Simulation summary

Formula  Symmetry  System  Theory  Remark  Result  lab value
BaO2 (barium peroxide)  Cmcm  -1.2% uniaxial strain along [010]  LDA  -  mean high-frequency relative permittivity 3.213; polarization-averaged long-wavelength refractive index 1.792  unstrained BaO2 (I4/mmm): refractive index = 1.775 (at 589 nm, middle principal value)
Zn6S2TeSe3  P1  -  r²SCAN  -  mean high-frequency relative permittivity 6.372; polarization-averaged long-wavelength refractive index 2.524  -
YMoN3  P21/m  -  PBEsol  doubtful  mean high-frequency relative permittivity 8.211; polarization-averaged long-wavelength refractive index 2.865  -
CdTe (cadmium telluride)  -  +1.5% uniaxial strain along [110]  PBEsol  doubtful  mean high-frequency relative permittivity 9.096; orientation-averaged phonon thermal conductivity at 300 K 6.499 W/m-K; orientation-averaged phonon thermal conductivity at 300 K for isotopically pure material 6.647 W/m-K; polarization-averaged long-wavelength refractive index 3.016  unstrained CdTe (F-43m): thermal conductivity = 7.5 W/(m K) (300 K), refractive index = 2.69 (single crystal, typical value); unstrained CdTe (zincblende, F-43m): electronic permittivity = 7.18
Na2ScPS4  P2/m  -  AK13  -  mean high-frequency relative permittivity 7.154; polarization-averaged long-wavelength refractive index 2.675  -
K3BrCl2F6  C2/m  -  AK13  -  mean high-frequency relative permittivity 1.956; polarization-averaged long-wavelength refractive index 1.399  -
CdHgC4N4SeS3  P1  -  r2SCAN+D3(BJ)-ATM  -  mean high-frequency relative permittivity 3.450; polarization-averaged long-wavelength refractive index 1.857  -
RbO2Cl  Cmcm  +5.4% shear strain between [001] and [100]  PBEsol  -  mean high-frequency relative permittivity 2.604; polarization-averaged long-wavelength refractive index 1.614  -
CaSiGeO5  C2/c  -  PBEsol  -  mean high-frequency relative permittivity 3.545; polarization-averaged long-wavelength refractive index 1.883  -
SrPtSeO6  P312  -  LDA  -  mean high-frequency relative permittivity 4.762; polarization-averaged long-wavelength refractive index 2.182; birefringence Δn (n_e − n_o) -0.517  -
NaLi2AcP2  P-3m1  -4.5% biaxial strain in the (0001) plane  PBEsol  doubtful  mean high-frequency relative permittivity 11.47; polarization-averaged long-wavelength refractive index 3.386  -
GaAl2As2Sb  I-4m2  -  PBEsol  doubtful  mean high-frequency relative permittivity 12.47; orientation-averaged phonon thermal conductivity at 300 K 28.36 W/m-K; basal-plane (⊥ c) lattice thermal conductivity at T = 300 K 31.00 W/m-K; orientation-averaged phonon thermal conductivity at 300 K for isotopically pure material 28.74 W/m-K; polarization-averaged long-wavelength refractive index 3.531  -